{"formula": "yttrium bromide (YBr3)", "sg": "R-3", "xc": "HSE06+D3", "formation energy [eV/atom]": -2.10, "measured": "formation enthalpy -845.6 kJ/mol (298 K, solution calorimetry in 4 N HX)"}